When K2ZnSiSe4 (110) (space group I-42m, tetragonal) is calculated with DFT (r2SCAN), the ionization energy is 3.50 eV.
When Sc7Ti22TaW3N33 (space group Cm, monoclinic) is calculated with DFT (r2SCAN), the modulus of rigidity is 180 GPa and the Young's modulus is 444 GPa.
We ran DFT-PBEsol on Ba2Sc8Ir5Al3 (001) (space group I4/mmm, tetragonal) and found that its work function Φ is 2.20 eV.
We ran DFT (r2SCAN) on TiAl2Ge (space group I4/mmm) and found that its D_calc is 4.68 g/cc, its energy relative to competing phases is 86 meV atom⁻¹, its atomisation energy per atom is 4.26 eV per atom and its Fermi-level density of states is 0.49 per eV per atom.
We ran DFT (r2SCAN) on Zr2SiAsSeS (space group P-4m2, tetragonal) and found that its enthalpy of formation is -1.26 eV per atom.
We ran DD-r2SCANH on Rb2NaTmF6 (space group I4/m, tetragonal) (remark: 4f levels left out) and found that its smallest vertical gap relative to the band gap E_g, both from DD-r2SCANH is 0.00 eV.
When In2O3 (space group Pbcn) is calculated with r2SCAN+rVV10, the atomic volume is 12.2 Å³ per atom. In experiments on In2O3 (R-3c), the volume is 12.61 Å³/atom (diffraction).
When SrSn2As2 (space group R-3m, rhombohedral) is calculated with DFT (r2SCAN), the enthalpy of formation is -0.63 eV per atom.
We ran DFT (r2SCAN) on LiMgZnBeScSe5 (space group Pm, monoclinic) and found that its atomic volume is 20.6 Å³ per atom.
We ran r2SCAN+rVV10 on PbS (space group C2/m, monoclinic) and found that its D_calc is 5.76 g/cc, its energy relative to competing phases is 104 meV atom⁻¹ and its atomisation energy per atom is 3.64 eV per atom. Experimentally, PbS (Fm-3m) has a density of 7.59 g/cm³ (298 K) and a cohesive energy of 574.2 kJ/mol (298.15 K, atomisation enthalpy at 298 K).
When HgSn7Se14 (space group R-3) is calculated with r2SCAN+rVV10, the total magnetic moment per atom is 0.00 μ_B/atom.
When Na2P (space group P-6m2, hexagonal) is calculated with DFT (r2SCAN) (remark: the magnetic order is undecided), the total magnetic moment per atom is 0.11 μ_B/atom.
We ran DFT (r2SCAN) on VCoSb (space group Pmm2, orthorhombic) and found that its enthalpy of formation is -0.19 eV per atom.
When Sc7IrMo8O32 (space group P1) is calculated with r2SCAN+U, the modulus of rigidity is 94 GPa and the Young's modulus is 246 GPa.
When RbLi5Mg3V4Si16O48 (space group P-1, triclinic) is calculated with DFT (r2SCAN), the incompressibility is 49 GPa.
When Cu2HgSnTe4 (space group Pmn2_1, orthorhombic) is calculated with r2SCAN+rVV10, the enthalpy of formation is -0.16 eV per atom.
We ran DFT (r2SCAN) on Hf2MoC3 (space group C2/m, monoclinic) and found that its incompressibility is 276 GPa.
When TlGa3(BO3)4 (space group R32) is calculated with r2SCAN+rVV10, the D_calc is 5.69 g/cc and the atomisation energy per atom is 5.77 eV per atom.
When Sr2SiO4 (space group Pnma, orthorhombic) is calculated with hybrid DFT (HSE06), the theoretical bandgap is 5.20 eV.
When Ti2AuC MAX phase is calculated with DFT (r2SCAN), the modulus of rigidity is 68 GPa and the Young's modulus is 181 GPa.
When CdSnO2(OH)2 (space group Cm) is calculated with DFT (r2SCAN), the atomic volume is 11.2 Å³ per atom.
When Rb2CuVTe2Se2 (space group C2/c, monoclinic) is calculated with DFT-PBEsol, the modulus of rigidity is 7 GPa and the Young's modulus is 19 GPa.
We ran r2SCAN+rVV10 on Y2PtN2 (space group I4/mmm, tetragonal) and found that its atomic volume is 14.9 Å³ per atom.
We ran DFT (r2SCAN) on Bi2Sb2SiO8 (space group Pcca, orthorhombic) and found that its D_calc is 6.79 g/cc, its energy relative to competing phases is 56 meV atom⁻¹ and its atomisation energy per atom is 4.57 eV per atom.
We ran r2SCAN+rVV10 on stannite-type Cu2MgSnS4 and found that its enthalpy of formation is -0.74 eV per atom.
When 1T-MoS2 (space group P-3m1) is calculated with r2SCAN+D4, the modulus of rigidity is 37 GPa and the Young's modulus is 88 GPa. Experiment gives MoS2 (phase not stated) a Young's modulus of 270 GPa (single and few-layer).
When VCrP (210) (space group Pnma, orthorhombic) is calculated with r2SCAN+rVV10, the work function Φ is 4.63 eV.
We ran DFT (r2SCAN) on RhPdAl2 (space group Pmma) and found that its D_calc is 7.97 g/cc, its energy relative to competing phases is 41 meV atom⁻¹, its atomisation energy per atom is 5.19 eV per atom and its Fermi-level density of states is 0.32 per eV per atom.
When NaY3Sc4Si3Te (space group P4/nmm, tetragonal) is calculated with DFT (r2SCAN) (remark: the magnetic order is undecided), the total magnetic moment per atom is 0.08 μ_B/atom.
We ran derived from HSE06, and from the study of doping limits (r2SCAN+rVV10, against HSE06's band edges) on ZnIn10Al8SiP20 (space group P1) and found that its Fermi energy range ΔE_F between the two doping limits is 0.65 eV.
We ran DFT (r2SCAN) on BaCaPd4Si4 (space group C2, monoclinic) and found that its atomic volume is 20.9 Å³ per atom.
When KPb2BiSe2S2 (space group R-3m, rhombohedral) is calculated with r2SCAN+rVV10, the atomic volume is 28.3 Å³ per atom.